DFT results

HSE run on SmVO4 in I41/amd (remark: 4f levels left out) finished: computed min. direct gap = 4.51 eV
HSE06+D3 run on tetragonal AgCuZnSiTe4 in I-4 finished: computed min. direct gap = 1.13 eV, computed band gap in the presence of spin-orbit coupling = 0.91 eV, calculated density = 5.97 g/cm3, decomposition energy ΔEd (compound minus competing phases) = 23 meV per atom
HSE run on orthorhombic Mg2CdO3 in Immm finished: computed min. direct gap = 4.22 eV
r2SCAN0 run on La2Si3O9 in P63/m finished: computed min. direct gap = 7.42 eV, calculated density = 4.18 g/cm3, decomposition energy ΔEd (compound minus competing phases) = 44 meV per atom
HSE run on orthorhombic ZnAlSbTe in Pmm2 finished: computed min. direct gap = 1.52 eV
HSE run on cubic vacancy-ordered double perovskite rubidium hexaiodostannate(IV) finished: computed min. direct gap = 0.85 eV
HSE run on SrP3 in C2/m finished: computed min. direct gap = 0.96 eV
HSE run on tetragonal GdAgTe2 in P-42_1m finished: computed min. direct gap = 1.50 eV, computed band gap in the presence of spin-orbit coupling = 1.47 eV
HSE run on beta-beryllium monoxide finished: computed min. direct gap = 9.18 eV [experiment: BeO (P63mc): band gap 10.6 eV]
r2SCANh run on chalcopyrite AgGaSe2 in I-42d finished: computed min. direct gap = 1.46 eV, computed band gap in the presence of spin-orbit coupling = 1.41 eV, calculated density = 5.62 g/cm3, decomposition energy ΔEd (compound minus competing phases) = -55 meV per atom [experiment: band gap 1.7 eV (optical absorption edge), band gap 1.8 eV, density 5.84 g/cm³ (chalcopyrite, X-ray)]
r2SCANh run on Bi4Ti3O12 in Pc finished: computed min. direct gap = 3.77 eV, computed band gap in the presence of spin-orbit coupling = 3.40 eV, calculated density = 8.00 g/cm3, decomposition energy ΔEd (compound minus competing phases) = -14 meV per atom [experiment: Bi4Ti3O12 (orthorhombic layered perovskite (Aurivillius), Aea2): band gap 3.33 eV (powder, UV-vis diffuse reflectance spectroscopy); Bi4Ti3O12 (orthorhombic, Aea2): density 7.85 g/cm³]
HSE run on ZrCuSiAs-type LaZnAsO finished: computed min. direct gap = 1.35 eV, calculated density = 6.41 g/cm3, decomposition energy ΔEd (compound minus competing phases) = -119 meV per atom [experiment: band gap 1.5 eV (tetragonal ZrCuSiAs-type, quoted from earlier work)]